First-principles data

Ir2CaSi2 in I4/mmm, #139, (001) surface, slab: large; r²SCAN; adsorption energy of CO by r2SCAN -1.18 eV
ScBaKPoO6 in P4/nmm, #129; r²SCAN; energy of a vacancy of O in a face 0.56 eV
MgAcSrAsO6 in P4_2/mmc, #131; r²SCAN; formation energy -2.82 eV/atom
Ta3AgBa4O12 in Im-3m, #229; r²SCAN; volume 14.6 Å³/atom
Sn2AlTi9CsSb4 in P-6m2, #187; r2SCAN+rVV10, with faces that a learned potential relaxed and DFT didn't; formation energy of a 5 nm particle, from slabs that a learned potential relaxed and DFT didn't -0.211 eV per atom
LiIn2Al2Sb3Te2 in I-4m2; HSE; computed least direct gap 1.25 eV; computed band gap with spin-orbit coupling 1.00 eV
defect chalcopyrite Ga2CoS4; r2SCAN+rVV10; net magnetic moment 0.00 μB/atom
ScHoSe in P4/nmm, #129; r²SCAN; density 6.54 g/cm³; energy above competing phases 8 meV/atom; states at Fermi level 0.68 per eV per atom
CrAlO3 in R3c, #161; r²SCAN; density 4.63 g/cm³; energy above competing phases 25 meV/atom; cohesive energy 5.97 eV/atom
AlGa2Ni3 in P2_12_12_1, #19; r²SCAN; formation energy -0.48 eV/atom
PtLaGe in I4_1md, #109, (101) surface; GGA-PBEsol; surface energy 1.26 J/m2
wurtzite CdS in P6_3mc, #186, (10-10) surface; DD-RSH-CAM, as a correction to r2SCAN+rVV10; ionisation energy by DD-RSH-CAM 7.12 eV; electron affinity by DD-RSH-CAM 4.29 eV; vs measured: CdS (P63mc): ionisation energy = 7.21 eV, electron affinity = 4.8 eV (single crystal, photoemission)
Hf2HgS4 in P-3m1, #164; r²SCAN; volume 25.3 Å³/atom
CsYSe2 in R-3m; r2SCAN+rVV10; shear modulus 24 GPa; Young's modulus 61 GPa
HgBaSe2 in Pmc2_1, #26; r2SCAN+rVV10; formation energy -1.36 eV/atom
TaOI3 in C2/m, #12, (30-2) surface; r2SCAN+rVV10; surface energy 0.14 J/m2
In9Ni4Nd11 in Cmmm, #65; r²SCAN; density 7.68 g/cm³; energy above competing phases -8 meV/atom; states at Fermi level 0.57 per eV per atom
GeRu3Te2 in P6_3/mmc, #194; r²SCAN (remark: the magnetic order is undecided); net magnetic moment 0.00 μB/atom
WEr3N3 in P4/nmm, #129, (001) surface; r²SCAN; work function 2.48 eV
BaCu2O2 in I41/amd, (110) surface; r2SCAN+rVV10; surface energy 0.98 J/m2
Ga2ZnLu2O7 in P6_3mc, #186; r²SCAN; density 7.73 g/cm³; energy above competing phases 42 meV/atom; cohesive energy 5.71 eV/atom
Al5O6 in C2/m, #12; r²SCAN; volume 11.4 Å³/atom
orthorhombic NiSi in Pnma, #62, pH: 7; a Pourbaix diagram (r2SCAN, with tabulated energies of ions and oxides); driving force to decompose in water at pH 7 and 0 V 1.56 eV per atom; share of its atoms other than O and H that dissolve or leave as gas at pH 7 and 0 V 50 %; volume of the solids with oxygen that it turns into at pH 7 and 0 V, over its own 0.0
Zr9Li17N17 in Cm, #8; r²SCAN; density 4.29 g/cm³; energy above competing phases 39 meV/atom; cohesive energy 4.98 eV/atom